We ran GGA-PBE on niobium and found that its volume is 18.1 Å³ per atom. Experiment gives it a volume of 18.56 Å³/atom (diffraction). We ran PET-OMat-S (machine-learned potential) on ordered Ge0.5Si0.5O2 (I4_1md) (uniaxial [001] strain of +1.5%) and found that its volume is 8.9 Å³ per atom. We ran PET-MAD-S 1.6 (machine-learned potential) on YScInN3 (C2/m) (at 16 GPa) and found that its volume is 12.0 Å³ per atom. When ordered Mg0.625Zn0.375O (R3m) (-0.5% (0001) biaxial strain) is calculated with GGA-PBE, the strain normal to the (0001) plane is 0.205 %. We ran PBE+D3(BJ) on AsIW (P-6m2) (1 GPa) and found that its change in volume is -1.202 %. When HgNiO7P2 (C2/c) is calculated with r²SCAN, the largest spin moment on one atom is 1.730 μB. We ran GW (G0W0@PBE) on BiSSbTe2 (R3m) and found that its calculated smallest direct gap is 0.712 eV. When L10 FePd is calculated with PET-OMat-S (machine-learned potential), the volume is 13.0 Å³ per atom. We ran PET-OMat-S (machine-learned potential) on SrRuO3 (Pnma) (-1.2% biaxial strain in the (100) plane) and found that its volume is 12.3 Å³ per atom. In the lab, unstrained SrRuO3 (Pnma) shows a volume of 12.08 Å³/atom (diffraction). When ordered ZnS0.5Se0.5 (P2_1/m) is calculated with GGA-PBE, the density is 4.302 g/cm³, the mean distance to the nearest neighbour is 2.409 Å, the lattice constant a is 6.695 Å, the lattice constant b is 3.736 Å, the lattice constant c is 7.493 Å and the β of the conventional cell is 95.28 °. When ordered Si0.5Ge0.5 (Pmma) (-2.4% [001] uniaxial strain, lateral dimensions fixed) is calculated with GFN1-xTB (tight binding), the energy relative to the unstrained cell is 4.843 meV/atom and the uniaxial stress, positive in tension is -2.832 GPa. When GeSi2 (Imma) (1.5 GPa) is calculated with Tersoff (force field) (remark: without LO-TO splitting), the highest zone-center phonon frequency is 543 cm⁻¹. When antifluorite potassium hexachloroplatinate (Fm-3m) is calculated with GGA-PBE, the volume is 27.9 Å³ per atom. As measured, it has a volume of 25.14 Å³/atom (100 K, diffraction). We ran GGA-PBEsol on Ti2W (I4/mmm) and found that its lattice constant a is 3.191 Å, its lattice constant c is 9.440 Å, its density is 9.657 g/cm³, its mean distance to the nearest neighbour is 2.688 Å, its shortest distance from W to its first shell of neighbours is 2.688 Å and its longest distance from W to its first shell of neighbours is 2.688 Å. We ran PBE+D3 on AlB5N5P (Amm2) (remark: doubtful: it includes the strain energy of another functional's geometry) and found that its formation energy is -0.75 eV per atom. We ran rSCAN on MnCrGa2 (Fm-3m) and found that its density of states within about 0.2 eV of the Fermi level is 0.430 states/eV per atom, its mean Fermi velocity is 4.193 10⁵ m/s, its spin polarisation near the Fermi level is -57.81 % and its largest spin moment on one atom is 2.497 μB. We ran GGA-PBEsol on BaVO2S (Pmm2) (spins alternating (100) planes) and found that its density is 5.073 g/cm³ and its mean distance to the nearest neighbour is 2.134 Å. We ran HSE06 on CaC2-type barium peroxide (uniaxial [100] strain of +1%) and found that its calculated smallest direct gap is 3.725 eV. We ran GGA-PBEsol on MgSe2Sr (R-3m) (-0.75% (0001) biaxial strain) and found that its calculated smallest direct gap is 2.309 eV. When CdMnSe2 (Pm) is calculated with PBE0, the calculated band gap is 2.81 eV. We ran SevenNet-0 (machine-learned potential) on CaPt5 (P6/mmm) and found that its volume is 18.6 Å³ per atom. When Co2Ni3Si10 (Immm) (uniaxial [100] strain of +3%) is calculated with r²SCAN, the lattice constant a is 3.883 Å, the lattice constant b is 5.253 Å, the lattice constant c is 18.88 Å, the density is 4.957 g/cm³, the mean distance to the nearest neighbour is 2.299 Å and the shortest distance from Co to its first shell of neighbours is 2.281 Å. We ran GGA-PBEsol on lithium gallate (P4/mmm) and found that its density is 5.424 g/cm³ and its mean distance to the nearest neighbour is 1.906 Å. When LiGaO2 (phase not stated) is measured, the density is 4187 kg/m³ (single crystal, orthorhombic 2mm). When Pt3Sn7 (Im-3m) is calculated with PW91 (remark: doubtful: it includes the strain energy of another functional's geometry), the formation energy is -0.26 eV per atom.